Calculated properties

[hybrid DFT (HSE06)] NaCl-type MgSe: computed VBM–CBM gap = 2.65 eV; vs expt.: MgSe (zincblende, F-43m): band gap 4.0 eV
[hybrid DFT (HSE06)] Ba2NH (space group R-3m): computed VBM–CBM gap = 1.93 eV
[HSEsol] sodium lithium telluride (NaLiTe) (space group #62): computed VBM–CBM gap = 3.22 eV
[r2SCAN+U] Cs7Na5Ce4F24 (space group Cm): computed VBM–CBM gap = 2.21 eV
[DFT (r2SCAN)] copper scandium oxide (CuScO3) (space group #161): computed VBM–CBM gap = 0.95 eV
[r2SCAN+U] BaFeSi2O6 (space group #83): computed VBM–CBM gap = 2.83 eV
[r2SCAN+rVV10] Cs2In2Br5Cl (space group #107): computed VBM–CBM gap = 0.89 eV
[hybrid DFT (HSE06)] UO2(OH)2·H2O (space group #46): computed VBM–CBM gap = 4.00 eV
[DFT (r2SCAN)] molybdenum silicide (MoSi) (space group #198): computed VBM–CBM gap = 0.00 eV
[DFT (r2SCAN)] BaEr6Ir2Po2 (space group #44) (remark: 4f levels left out): computed VBM–CBM gap = 0.00 eV
[DFT (r2SCAN)] cesium rhodium phosphide (CsRh2P2) (space group #139): computed VBM–CBM gap = 0.00 eV
[GW (G0W0@r2SCAN)] perovskite BaZrS3 (space group #62), start: r²SCAN: computed VBM–CBM gap = 2.13 eV; vs expt.: band gap 1.78 eV (powder, diffuse reflectance)
[r2SCAN+rVV10] ordered Cs0.5Li0.5Cl (space group #15): computed VBM–CBM gap = 5.94 eV
[r2SCAN+rVV10] rubidium nickel selenide (Rb2Ni3Se4) (space group #69): computed VBM–CBM gap = 0.66 eV
[hybrid DFT (HSE06)] potassium sodium yttrium selenide (KNaY2Se4) (space group #166): computed VBM–CBM gap = 2.73 eV
[hybrid DFT (HSE06)] rubidium chromium molybdenum oxide (RbCrMo2O8) (space group #164): computed VBM–CBM gap = 4.15 eV
[hybrid DFT (HSE06)] sodium aluminum sulfide (NaAlS2) (space group #33): computed VBM–CBM gap = 4.87 eV
[hybrid DFT (HSE06)] Cs3Au3SbAs (space group #11): computed VBM–CBM gap = 1.76 eV
[hybrid DFT (HSE06)] BiCdO2I (space group #12): computed VBM–CBM gap = 3.46 eV; vs expt.: BiCdO2I (alloy, I4/mmm): band gap 2.52 eV (nanostructure, optical absorption edge)
[DFT (r2SCAN)] intermetallic CsRbHg3In (space group #160): computed VBM–CBM gap = 0.00 eV
[DFT-PBE] praseodymium gold germanide (PrAuGe) (space group #186) (remark: 4f levels left out): computed VBM–CBM gap = 0.00 eV
[GW (G0W0@HSE06)] calcium oxide (CaO2) (space group #62), start: HSE06: computed VBM–CBM gap = 6.42 eV
[hybrid DFT (HSE06)] actinium cobalt oxide (AcCoO3) (space group #74): computed VBM–CBM gap = 2.24 eV
[r2SCAN+rVV10] silver beryllium phosphide (AgBeP) (space group #129): computed VBM–CBM gap = 0.00 eV